Computed values

crystal; space group; case; experimental value; functional; remark; ionization energy [eV]
(010) monoclinic hafnium oxide surface; -; film thickness 7.8 Å; -; DFT-PBE; -; 3.8
(110) tetragonal ordered Sc0.5In0.5N surface; P4/mmm; film thickness 9.2 Å; -; r2SCAN+D3(BJ)-ATM; -; 3.9
(010) monoclinic InGa2Al3As6 surface; Cm; film thickness 18.3 Å; -; HSE06@PBE; -; 5.5
(110) zincblende boron phosphide surface; -; film thickness 6.4 Å; -; WC; -; 5.6
SnSiGe2; I-42d; (110) surface, 4.2 Å film, hydrogen-capped; -; DFT-PBE; -; 5.0
Al2GaAs3; I-4m2; (100) surface, 10.0 Å film; -; DFT-PBE; -; 5.2
monoclinic TiSnS4; C2/m; 2D sheet, 2-layer; -; DFT-r2SCAN; -; 6.7
Bi5SbTe9; -; 2D sheet; -; DFT-PBEsol; -; 5.2
black arsenic; -; 2D sheet, 1L; -; optB88-vdW; -; 4.8
(10-10) wurtzite cadmium sulfide surface; -; film thickness 3.6 Å; CdS (P63mc): ionisation energy 7.21 eV; revPBE; -; 5.7
orthorhombic bismuth selenoiodide (BiSeI); Pnma; (010) facet, film thickness 6.3 Å; "BiSeI (Pnma): ionisation energy 6.3 eV (approximate; BiOI contamination observed on sample surface)"; HSEsol; -; 6.1
1T-tin diselenide; -; 2D sheet, 4-layer; -; PBE+D3(BJ); -; 5.9
ScTaO4; I-4m2; (100) surface, 3.9 Å film; -; DFT-r2SCAN; -; 7.7
InAlAs2; P3m1; (11-20) surface, 8.3 Å film; -; MS2; -; 5.4
(11-20) rhombohedral PbCdTe2 surface; R-3m; film thickness 8.8 Å; -; DFT-PBEsol; -; 4.7
(110) half-Heusler LiCdAs surface; -; film thickness 8.9 Å; -; DFT-r2SCAN; -; 4.4
monoclinic PbSnO2Cl2; Pc; 2D sheet, 1L; -; rev-vdW-DF2; -; 7.1
monoclinic GePtS2Se2; P2/m; 2D sheet, 2-layer; -; rVV10; -; 5.8
(001) monoclinic LiAgF4 surface; P21/c; film thickness 8.1 Å; -; PBE+D3(BJ); -; 9.1
InGaAl2P4; Cm; (010) surface, 3.9 Å film; -; HSE06@PBE; -; 6.2
(010) monoclinic sodium hydroxide surface; -; film thickness 6.8 Å; -; DFT-PBEsol; -; 4.1
(0001) β-silicon nitride surface; P63/m; film thickness 5.8 Å; -; DFT-HSE06; -; 7.0
3R-molybdenum disulfide; R3m; 2D sheet, 2-layer; MoS2 (2H monolayer, P63/mmc): ionisation energy 6.02 eV (monolayer, UPS); HSE06@PBE; doubtful; 5.5
Sn2AsBr; Pmn21; sheet, 1 layer; -; rev-vdW-DF2; -; 5.3
WSSe; Pm; sheet, 4 layers; -; DFT-HSE06; doubtful; 4.6
zinc oxide (ZnO); -; (10-10)-oriented film, thickness ≈ 11 Å, Mg substituted for the outermost Zn; -; DFT-PBE; -; 5.1
sodium bismuth sulfide (NaBiS2); -; (11-20)-oriented film, ~8 Å slab cut parallel to {110} of the cubic parent structure, with Sb occupying the outermost Bi sites; -; LAK; -; 5.0
CaH4CdO4; -; neutral H monovacancy (site 1 of 2) in a sheet, 20-atom supercell; -; HSE06@PBE; doubtful; 6.1
In2AlPAs2; Cm; (010) surface, 6.2 Å film; -; HSE06@PBE; -; 5.6
monoclinic SnPtS4; P2/m; 2D sheet, 1L; -; DFT (LDA); -; 6.2
(100) orthorhombic ordered InP0.6As0.4 surface; Imm2; film thickness 8.6 Å; -; DFT-PBE; -; 5.1
orthorhombic indium(I) iodide (InI); Cmcm; (001) facet, film thickness 7.0 Å; -; HSE06@PBE; -; 5.7